DFT results

## CaYbO₂ (R3̄m)
DFT-r2SCAN results
volume per atom: 13.7 Å³ per atom

## K₂TlTaTe₄ (I4̄2m)
r²SCAN+rVV10 results
volume per atom: 36.9 Å³ per atom

## LiNi₂H₂ (P3̄m1)
DFT-PBEsol results
volume per atom: 7.3 Å³ per atom

## MoCl₃ (P6₃/mcm)
r²SCAN+U+rVV10 results
volume per atom: 25.5 Å³ per atom
experiment: MoCl3 (C2/c): volume = 22.32 Å³/atom (diffraction)

## BaReO3N (P41)
DFT-HSE06 results
volume per atom: 17.2 Å³ per atom

## Mg₂NiMn₃O₈ (C2/m)
DFT-r2SCAN results
volume per atom: 10.5 Å³ per atom

## NaSrPtH3 (P63/mmc)
DFT-HSE06 results
volume per atom: 15.0 Å³ per atom

## CoSiF6 (P312)
r²SCAN+U results
volume per atom: 10.5 Å³ per atom

## TlAg₂PS₄ (I4̄2m)
r²SCAN+rVV10 results
volume per atom: 22.2 Å³ per atom

## B₂H₆ (Cmce)
r²SCAN+D4 results
volume per atom: 9.6 Å³ per atom
experiment: B2H6 (P21/c): volume = 9.92 Å³/atom (diffraction)

## LiEuSb (P6₃/mmc)
DFT-r2SCAN results
volume per atom: 26.8 Å³ per atom

## KCuThSe₃ (Cmcm)
DFT-r2SCAN results
volume per atom: 27.9 Å³ per atom

## Cs₂KInP₂ (Ibam)
DFT-HSE06 results
volume per atom: 35.1 Å³ per atom

## CdZnCl4 (P2/c)
r²SCAN+rVV10 results
volume per atom: 22.8 Å³ per atom

## Be₄In₃Al₅S₁₆ (R3̄m)
DFT-r2SCAN results
volume per atom: 17.7 Å³ per atom

## UHfO4 (R-3m)
r²SCAN+U results
volume per atom: 12.2 Å³ per atom